We ran r2SCAN on the (101) surface of Ta5Pd in P4/mmm (12.4 Å film) and found that its work function is 3.7 eV.
We ran PBEsol+DMFT on tetragonal Ti4IrAg intermetallic in #123 and found that its calculated electronic band gap is 0.0 eV.
We ran r2SCAN+SOC on a (010)-oriented surface of orthorhombic NbW4Mo intermetallic in #38 (9.5 Å film) (remark: doubtful: it includes the strain energy of another functional's geometry) and found that its surface formation energy is 4.0 J m-2.
We ran LDA on an Al dopant on a Zn site (Al_Zn) (14-fold site) in monoclinic Cu4Zn8Sn intermetallic in #12 (1 in 16) (remark: doubtful: it includes the strain energy of another functional's geometry) and found that its energy of substitution is -0.2 eV.
When a neutral Ge monovacancy (V_Ge) in rhombohedral copper germanide Cu5Ge in #155 (24-atom cell, Cu-rich) is calculated with PBEsol (remark: doubtful), the E_f is 1.4 eV.
We ran r2SCAN on hexagonal Bi3CuGeSe7 in #173 and found that its calculated electronic band gap is 1.3 eV.
We ran HSE06 on Ge substituting for Si (site 2 of 2) in ZrTiPt2Si2 in P-4m2 (1 in 8) and found that its energy of substitution is 0.0 eV.
When monoclinic barium arsenide BaAs3(001) surface in #14 (8.5 Å film) is calculated with r2SCAN+D3(BJ)-ATM, the surface formation energy is 0.6 J m-2.
When a Ca dopant on a Mg site (Ca_Mg) in rhombohedral BaMgPdZn intermetallic in #160 (1 in 8) is calculated with MS1, the average DOS within approximately ±0.4 eV of the Fermi level is 0.544 states/eV per atom.
We ran HSE06 on orthorhombic strontium calcium telluride SrCa2Te3(010) surface in #71 (16.1 Å film) and found that its EA is 2.5 eV.
We ran HSE06 on 2H-ZnSe and found that its length of lattice vector a is 4.026 Å and its unit-cell edge length c is 6.605 Å. Experimentally, ZnSe (P63mc) has a = 3.996, c = 6.55 Å (wurtzite).
We ran HSEsol on a neutral interstitial B atom (B_i) in orthorhombic magnesium zirconium nitride MgZr3N in #47 (30-atom cell) and found that its average DOS within approximately ±0.4 eV of the Fermi level is 0.386 states/eV per atom.
We ran MACE-MPA-0 (machine-learned potential) on cubic AgAu3In4Sn4 intermetallic in #215 and found that its isotropic shear modulus μ (Hill approximation) is 15.52 GPa, its isotropic Young's modulus in the Voigt–Reuss–Hill (VRH) scheme is 42.76 GPa, its ω_max(Γ) of the simulation cell is 132.2 cm^-1, its mixing energy relative to AgInSn and AuInSn in the F-43m structure is 1.500 meV/atom, its VRH Poisson's ratio is 0.377 and its longitudinal wave velocity of the polycrystalline aggregate is 2.984 km/s.
We ran HSE06 on a (110)-oriented surface of tetragonal Sr2Cu intermetallic in #139 (8.0 Å film) (remark: doubtful: it includes the strain energy of another functional's geometry) and found that its surface formation energy is 0.4 J m-2.
When a (100)-oriented surface of tetragonal CeRh2Sn2 intermetallic in #129 (4.4 Å film) is calculated with mBEEF, the total magnetic moment per atom is 0.1 Bohr magnetons per atom.
When a Si dopant on a C site (Si_C) in monoclinic CdC2O4 in #14 (12.5% Si) is calculated with TPSSh, the calculated widest gap in the density of states around EF is 3.910 eV and the calculated electronic gap between occupied and empty levels is 3.910 eV.
We ran LDA on a (110)-oriented surface of tetragonal Ti3NbFe2 intermetallic in #123 (10.4 Å film) (remark: doubtful: it includes the strain energy of another functional's geometry) and found that its surface formation energy is 2.5 J m-2.
We ran PBEsol on neutral interstitial Sn (Sn_i) in orthorhombic tin silicide SnSi5 in #36 (36-atom cell, Sn-rich) and found that its E_f is 0.9 eV.
When tetragonal LaYGa2 intermetallic in #123 is calculated with optB88-vdW (remark: doubtful: it includes the strain energy of another functional's geometry), the heat of formation is -0.6 eV/atom.
We ran PBEsol+DMFT on YFeF6 in C2/m and found that its largest long-lived d-shell local moment in the paramagnetic state is 4.808 μB and its maximum short-time (τ = 0) d-shell moment is 4.826 μB.
When YWN3 in Pmc21 is calculated with HSE06, the calculated electronic band gap is 2.6 eV.
We ran HSE06 on L12 Pt3Ag(311) surface in #221 (5.9 Å film) and found that its calculated electronic band gap is 0.0 eV.
We ran r2SCAN on cubic barium tin bismuth oxide Ba2SnBiO6 in #225 and found that its average DOS within approximately ±0.4 eV of the Fermi level is 0.103 states/eV per atom.
We ran PET-OMat-S (machine-learned potential) on an Al dopant on a Nb site (Al_Nb) in trigonal niobium sulfide NbS in #156 (1 in 18) and found that its energy of substitution is 1.3 eV.
When TlSe-type KInS2 is calculated with PET-OMAD-S (machine-learned potential), the elastic stiffness constant C44 is 8.46 GPa, the VRH Poisson's ratio is 0.270, the longitudinal wave velocity of the polycrystalline aggregate is 3.436 km/s, the isotropic aggregate VS is 1.929 km/s and the θD from elastic constants is 219.1 K.
When a vanadium dopant on an Al site in CsCl-type FeAl (1 in 16) is calculated with PBEsol, the length of lattice vector a is 2.842 Å, the average bond length at the dopant site (8 nearest neighbors) is 2.441 Å and the volumetric strain based on volume per atom is -0.366 %.
We ran HSE06 on Sc-site Na in scheelite scandium orthovanadate (1 of 4 replaced) and found that its calculated widest gap in the density of states around EF is 1.579 eV, its calculated electronic gap between occupied and empty levels is 1.483 eV, its total spin magnetic moment of the cell is 2 μB and its largest on-site spin moment is 0.617 μB. When undoped ScVO4 (I41/amd) is measured, the optical gap is 3.49 eV (77 K, lowest band of the luminescence excitation spectrum).
When the (10-10) surface of Sr3P2 in P-3m1 (4.4 Å film) is calculated with PBEsol, the surface formation energy is 1.1 J m-2.
We ran HSE12s on a 2D sheet of monoclinic tantalum tungsten molybdenum sulfide TaWMo3S10 in #8 (1 layer) and found that its calculated electronic band gap is 0.0 eV.
We ran N12-SX on La4InGa2 in R-3m and found that its average DOS within approximately ±0.4 eV of the Fermi level is 0.729 states/eV per atom.
We ran HSE06 on ZnCd7S2Se4Te2 in Imm2 and found that its mixing energy relative to Cd4SSe2Te and Zn4SSe2Te in the Amm2 structure is 20.69 meV/atom.
When orthorhombic Cu2AsSe2S in #36 is calculated with HSE06 (remark: doubtful: it includes the strain energy of another functional's geometry), the heat of formation is -0.2 eV/atom.